DFT results

Al2 Be1 O4 in Pnma
functional: HSE06+D3
volume: 7.9 Å³ per atom
experiment: volume = 8.14 Å³/atom (diffraction)